{"compound": "Al2SeS", "space_group": "P-6m2", "method": "DFT-LDA", "calculated minimum vertical band gap [eV]": 2.210}
{"compound": "Si5GeN8", "space_group": "Pm", "system": "-1.5% uniaxial strain along [100]", "method": "DFT (PBEsol)", "calculated minimum vertical band gap [eV]": 4.071}
{"compound": "InNaI₄", "system": "isolated sheet", "method": "DFT (PBE)", "calculated minimum vertical band gap [eV]": 1.519}
{"compound": "NaLiClBr", "space_group": "R3m", "system": "-1.5% biaxial strain in the (0001) plane", "method": "PBE0@PBE", "calculated minimum vertical band gap [eV]": 6.364}
{"compound": "BaTiO3", "space_group": "Amm2", "method": "GW (G0W0@PBE)", "calculated minimum vertical band gap [eV]": 3.909, "expt.": "BaTiO3 (tetragonal, P4mm): smallest direct gap 3.05 eV (single crystal, 298 K, from k^2 extrapolation, optical absorption edge)"}
{"compound": "Na₃Cl₂Br", "space_group": "P6̄m2", "system": "+3% biaxial strain in the (0001) plane, other dimensions held", "method": "GW (G0W0@PBE)", "calculated minimum vertical band gap [eV]": 6.472}
{"compound": "MgGeO₃", "space_group": "R3̄", "system": "on the lattice of MgTiO3", "method": "DFT (PBE)", "calculated minimum vertical band gap [eV]": 3.315, "expt.": "unstrained MgGeO3 (Pbca): optical gap 5.68 eV (polycrystal, 295 K, diffuse reflectance)"}
{"compound": "NaAlO2", "space_group": "Fd-3m", "method": "vdW-DF-cx", "calculated minimum vertical band gap [eV]": 1.515}
{"compound": "SiGe₅N₈", "space_group": "I4̄", "method": "HSE06@PBE", "calculated minimum vertical band gap [eV]": 3.493}
{"compound": "Ga₂BP₃", "space_group": "Imm2", "system": "at 20 GPa", "method": "PBE0@PBE", "calculated minimum vertical band gap [eV]": 2.316}
{"compound": "SnSiGe₂", "space_group": "Cm", "method": "r2SCAN meta-GGA", "calculated minimum vertical band gap [eV]": 0.406}
{"compound": "pseudobrookite Ti₂MgO₅", "method": "WC", "calculated minimum vertical band gap [eV]": 2.824, "expt.": "band gap 3.6 eV (298 K)"}
{"compound": "BiTlS₂", "space_group": "R3̄m", "system": "at 2 GPa", "method": "WC", "calculated minimum vertical band gap [eV]": 0.228, "expt.": "BiTlS2 (R-3m) at ambient pressure: band gap 0.4 eV"}
{"compound": "spinel CdAl2O4", "space_group": "Fd-3m", "system": "+1.6% uniaxial strain along [001], other dimensions held", "method": "GLLB-SC", "calculated minimum vertical band gap [eV]": 4.947}
{"compound": "Si2GeO6", "space_group": "C222", "system": "+2% biaxial strain in the (001) plane", "method": "HSE06@PBE", "calculated minimum vertical band gap [eV]": 6.689}
{"compound": "m-HfO₂", "system": "+3.6% shear strain between [100] and [010]", "method": "DFT (PBE)", "calculated minimum vertical band gap [eV]": 4.099, "expt.": "unstrained HfO2 (monoclinic, P21/c): smallest direct gap 5.61 eV (powder, 300 K, diffuse reflectance)"}
{"compound": "Cs2PbSnBr6", "space_group": "P4/mmm", "method": "DFT (PBE)", "calculated minimum vertical band gap [eV]": 1.100}
{"compound": "ZnMgO₂", "space_group": "Pmn2₁", "method": "DFT (PBEsol)", "calculated minimum vertical band gap [eV]": 1.717, "expt.": "ZnMgO2 (alloy, P63mc): band gap 4.5 eV (film)"}
{"compound": "SiZrO₄", "space_group": "P4̄m2", "system": "at 3 GPa", "method": "DFT (PBE)", "calculated minimum vertical band gap [eV]": 2.292}
{"compound": "TiHfS₄", "space_group": "P3m1", "method": "r2SCAN+D3(BJ)", "calculated minimum vertical band gap [eV]": 0.781}
{"compound": "HfC", "space_group": "R3m", "method": "HSE06 hybrid DFT", "calculated minimum vertical band gap [eV]": 1.416}
{"compound": "GaInPAs", "space_group": "R3m", "method": "HSE06 hybrid DFT", "calculated minimum vertical band gap [eV]": 0.720}
{"compound": "TiSrO₃", "space_group": "R3m", "method": "HSE06 hybrid DFT", "calculated minimum vertical band gap [eV]": 3.768, "expt.": "TiSrO3 (cubic perovskite): smallest direct gap 3.75 eV (298 K, Gamma-Gamma)"}
{"compound": "matlockite-type YOCl", "system": "+1.12% shear strain between [001] and [100]", "method": "HSE06 hybrid DFT", "calculated minimum vertical band gap [eV]": 6.532}